Calculated properties

DFT (r2SCAN) predicts that Co4Cu3 (I4/mmm, #139) (uniaxial strain ∥ [100]: -3%) has an electronic DOS in a window of about ±0.2 eV centered on the Fermi energy of 0.644 states/eV per atom, a spin polarization ratio near the Fermi energy of -60.44 % and a maximum site-projected spin moment of 1.793 Bohr magnetons.

DFT (LDA) gives L12 Fe3Ge (uniaxial strain ∥ [001]: +1%) an electronic DOS in a window of about ±0.2 eV centered on the Fermi energy of 1.152 states/eV per atom, a mean Fermi velocity ⟨vF⟩ of 1.856 10⁵ m/s, a spin polarization ratio near the Fermi energy of -42.46 %, a maximum site-projected spin moment of 1.881 Bohr magnetons, an E_MAE (easy axis > 0) of 0.019 meV atom⁻¹ and a magnetocrystalline anisotropy energy per unit volume (positive values favor an easy axis) of 0.268 MJ/m³. In experiments on unstrained Fe3Ge (Pm-3m), the ordered moment is 2.2 μB (for Fe, by magnetisation measurements).

DFT (LDA) gives MnCo2Ga3 (P4/mmm, #123) an electronic DOS in a window of about ±0.2 eV centered on the Fermi energy of 0.474 states/eV per atom, a spin polarization ratio near the Fermi energy of -7.24 % and a maximum site-projected spin moment of 2.035 Bohr magnetons.

SCAN gives Mg2Ti4CN (P-3m1) (-1% uniaxial strain along [0001]) an electronic DOS in a window of about ±0.2 eV centered on the Fermi energy of 0.613 states/eV per atom.

DFT-PBEsol gives AuNiIn2 (P3m1, #156) an electronic DOS in a window of about ±0.2 eV centered on the Fermi energy of 0.496 states/eV per atom and a mean Fermi velocity ⟨vF⟩ of 5.585 10⁵ m/s.

DFT (r2SCAN) predicts that MAX-phase Zr2InN (uniaxial strain ∥ [0001]: -0.5%) has an electronic DOS in a window of about ±0.2 eV centered on the Fermi energy of 0.406 states/eV per atom, a strain-induced change in total energy of 0.201 meV atom⁻¹ and a uniaxial stress σ (positive in tension) of -0.864 GPa.

DFT (LDA) predicts that Hf3In2 (R-3m, #166) (under 2 GPa pressure) has an electronic DOS in a window of about ±0.2 eV centered on the Fermi energy of 0.944 states/eV per atom.

DFT (LDA) predicts that IrCu5 (R32) (-1.5% biaxial strain in the (10-10) plane) has an electronic DOS in a window of about ±0.2 eV centered on the Fermi energy of 0.451 states/eV per atom.

DFT-PBEsol gives WMoRuIr5 (Pmm2, #25) an electronic DOS in a window of about ±0.2 eV centered on the Fermi energy of 0.657 states/eV per atom.

DFT-PBEsol gives Co2PtCu2 (R-3m, #166) an electronic DOS in a window of about ±0.2 eV centered on the Fermi energy of 0.881 states/eV per atom, a spin polarization ratio near the Fermi energy of -64.01 % and a maximum site-projected spin moment of 1.706 Bohr magnetons.

DFT-PBEsol gives Ti4Mn3Ru (Pmmm, #47) ((001)-plane biaxial strain: -2.4%, cell clamped out of plane) an electronic DOS in a window of about ±0.2 eV centered on the Fermi energy of 0.888 states/eV per atom, a maximum site-projected spin moment of 0.000 Bohr magnetons and a mean biaxial stress (tension positive) of -11.43 GPa.

r2SCAN+rVV10+SOC gives Cu2PbTe3 (Imm2, #44) (under 2 GPa pressure) an electronic DOS in a window of about ±0.2 eV centered on the Fermi energy of 0.443 states/eV per atom.

hybrid DFT (HSE06) gives Ti5Ta (P-62m) (-2.4% uniaxial strain along [0001]) an electronic DOS in a window of about ±0.2 eV centered on the Fermi energy of 0.896 states/eV per atom, a strain-induced change in total energy of 6.138 meV atom⁻¹ and a uniaxial stress σ (positive in tension) of -4.738 GPa.

DFT (r2SCAN) predicts that Al5NAs3Sb (Cm) has an electronic DOS in a window of about ±0.2 eV centered on the Fermi energy of 0.035 states/eV per atom.

vdW-DF2 gives O (I4/mmm) (at 2 GPa) an electronic DOS in a window of about ±0.2 eV centered on the Fermi energy of 0.462 states/eV per atom and a mean Fermi velocity ⟨vF⟩ of 4.805 10⁵ m/s.

DFT (LDA) predicts that RuPd4Zn5 (P4/mmm, #123) (remark: doubtful) has an electronic DOS in a window of about ±0.2 eV centered on the Fermi energy of 0.491 states/eV per atom.

optPBE-vdW gives YCuGe (P-6m2) an electronic DOS in a window of about ±0.2 eV centered on the Fermi energy of 0.602 states/eV per atom and a mean Fermi velocity ⟨vF⟩ of 4.627 10⁵ m/s.

DFT (r2SCAN) predicts that IrMoO5 (Amm2, #38) (under 2 GPa pressure) has an electronic DOS in a window of about ±0.2 eV centered on the Fermi energy of 0.242 states/eV per atom.

hybrid DFT (HSE06) predicts that Al4N2AsSb (Pmm2, #25) ((100)-plane biaxial strain: +2%) has an electronic DOS in a window of about ±0.2 eV centered on the Fermi energy of 0.134 states/eV per atom.

DFT (r2SCAN) predicts that V2MoSi2 (P4/mbm, #127) has an electronic DOS in a window of about ±0.2 eV centered on the Fermi energy of 0.737 states/eV per atom.

HISS predicts that HfAl3C2N2 (C2/m, #12) has an electronic DOS in a window of about ±0.2 eV centered on the Fermi energy of 0.139 states/eV per atom.

hybrid DFT (HSE06) gives AuSnSb (F-43m) an electronic DOS in a window of about ±0.2 eV centered on the Fermi energy of 0.239 states/eV per atom and a mean Fermi velocity ⟨vF⟩ of 7.262 10⁵ m/s.

DFT (r2SCAN) predicts that TiCo2NiSi4 (Pm) has an electronic DOS in a window of about ±0.2 eV centered on the Fermi energy of 0.492 states/eV per atom.

DFT-PBEsol predicts that InBi (P4/nmm, #129) ((100)-plane biaxial strain: +4.5%, cell clamped out of plane) has an electronic DOS in a window of about ±0.2 eV centered on the Fermi energy of 0.309 states/eV per atom, a strain-induced change in total energy of 29.46 meV atom⁻¹ and a mean biaxial stress (tension positive) of 3.122 GPa.

DFT (r2SCAN) predicts that ordered Mg0.5Zn1.5NiSi (P3m1, #156) has an electronic DOS in a window of about ±0.2 eV centered on the Fermi energy of 0.308 states/eV per atom.

DFT-PBEsol predicts that Ca3Ag2Ga (P4/mmm, #123) ((100)-plane biaxial strain: +2%, cell clamped out of plane) has an electronic DOS in a window of about ±0.2 eV centered on the Fermi energy of 0.619 states/eV per atom, a strain-induced change in total energy of 5.940 meV atom⁻¹ and a mean biaxial stress (tension positive) of 1.883 GPa.

DFT-PBEsol gives WB4 (Immm, #71) (+1.12% [100]/[010] shear strain) an electronic DOS in a window of about ±0.2 eV centered on the Fermi energy of 0.083 states/eV per atom, a strain-induced change in total energy of 1.003 meV atom⁻¹ and a shear component of the stress tensor of 3.392 GPa.

r2SCAN+rVV10 predicts that CrMnSe4 (C2/m) has an electronic DOS in a window of about ±0.2 eV centered on the Fermi energy of 0.326 states/eV per atom, a spin polarization ratio near the Fermi energy of 48.76 %, a GH of 20.92 GPa, an E_VRH of 54.17 GPa, a maximum site-projected spin moment of 3.352 Bohr magnetons and a Poisson's ratio from the Hill-averaged bulk and shear moduli of 0.294.

hybrid DFT (HSE06) gives U2SbN2 (P-3m1, #164) an electronic DOS in a window of about ±0.2 eV centered on the Fermi energy of 0.445 states/eV per atom, a spin polarization ratio near the Fermi energy of 70.84 % and a maximum site-projected spin moment of 1.409 Bohr magnetons.

DFT (LDA) predicts that Ag5Au2 (I4/mmm, #139) (remark: doubtful: the k-mesh, or the interpolation on it, may be too coarse) has an electronic DOS in a window of about ±0.2 eV centered on the Fermi energy of 0.238 states/eV per atom.

MS1 gives MnCu3Zn4 (P4/mmm) (+1.5% biaxial strain in the (100) plane) an electronic DOS in a window of about ±0.2 eV centered on the Fermi energy of 0.328 states/eV per atom, a spin polarization ratio near the Fermi energy of -21.00 % and a maximum site-projected spin moment of 3.003 Bohr magnetons.

DFT-PBEsol gives RaN2 (C2/c, #15) ((010)-plane biaxial strain: +1.5%) an electronic DOS in a window of about ±0.2 eV centered on the Fermi energy of 0.570 states/eV per atom, a strain-induced change in total energy of 1.986 meV atom⁻¹ and a mean biaxial stress (tension positive) of 1.240 GPa.